Simulation summary

At the PBE level, HfMo2 (space group Fd-3m) shows a formation energy of -0.16 eV/atom. As measured, HfMo2 (Fd-3m) has a formation enthalpy of -19.2 kJ/mol (powder, high-temperature direct synthesis calorimetry).
According to r2SCAN0, La4FeSb2S10 (space group Pbcm) has a spin moment of Fe of 3.44 μB.
According to HSE06+D3, Ba3Zr2S7 (space group P42/mnm) has a computed least direct gap of 1.67 eV. In experiments on it, the band gap is 1.28 eV (single crystal, 295 K, photoluminescence peak).
According to BEEF-vdW, FeO4V2 (space group Fd-3m, cubic) has an elastic constant C33 of 204 GPa, an elastic constant C44 of 46.9 GPa and an elastic constant C66 of 46.9 GPa.
At the BLYP level, Ag8S6Si (space group Pna2_1, orthorhombic) (remark: it relaxed far from the starting structure) shows a volume of 22.7 Å³/atom. Experiment gives Ag8S6Si (Pna21) a volume of 19.59 Å³/atom (diffraction).
At the AM05 level, bismuthinite (bismuth trisulfide) shows a lattice constant a of 11.449 Å, a lattice constant b of 3.968 Å and a lattice constant c of 11.017 Å. In the lab, it shows a = 11.316, b = 3.971, c = 11.178 Å (diffraction, on the paper's own axes).
At the r2SCAN+rVV10 level, EuKS4Si (space group P2_1, monoclinic) shows a magnetic moment of 0.86 μB/atom.
According to AM05, EuGeKS4 (space group P2_1, monoclinic) (remark: without LO-TO splitting) has a highest zone-center phonon of 399 cm-1.
According to HSE06 with spin-orbit coupling, chalcopyrite ZnGeAs2 (space group I-42d) (on the r2SCAN structure) has a computed band gap of 0.95 eV. In experiments on it, the band gap is 1.15 eV (chalcopyrite, 300 K).
According to r2SCAN+D4, hexagonal lanthanum(III) oxide (space group P-3m1, trigonal) has a volume of 16.3 Å³/atom. In the lab, La2O3 (Ia-3) shows a volume of 18.62 Å³/atom (diffraction).
According to vdW-DF3-opt2, wakefieldite (yttrium vanadate) has a volume of 13.3 Å³/atom. As measured, YVO4 (I41/amd) has a volume of 13.28 Å³/atom (diffraction).
At the BEEF-vdW, with its ensemble's spread level, AuSc (space group Pm-3m, cubic) shows a formation energy of -0.76 eV/atom. As measured, AuSc (Pm-3m) has a formation enthalpy of -152 kJ/mol.
According to optB88-vdW, Reuss's bound, as under hydrostatic pressure, strontianite (strontium carbonate) (space group Pnma, orthorhombic) has a bulk modulus of 62 GPa. In experiments on SrCO3 (Pnma), the bulk modulus is 59 GPa (strontianite (aragonite type), single crystal, 298 K, adiabatic, from single-crystal stiffnesses, Brillouin spectroscopy).
At the AM05 level, beta-ferrous sulphate shows a spin moment of Fe of 3.29 μB. Experimentally, FeSO4 (CrVO4 type, Cmcm) has an ordered moment of 4.1 μB (for Fe).
At the B3LYP level, scheelite zirconium orthogermanate shows a bulk modulus of 215 GPa. Experiment gives ZrGeO4 (I41/a) a bulk modulus of 238 GPa (high-pressure angle-dispersive powder X-ray diffraction).
According to r²SCAN, AlB2-type MnB2 (space group P6/mmm) has a cohesive energy of 5.54 eV per atom.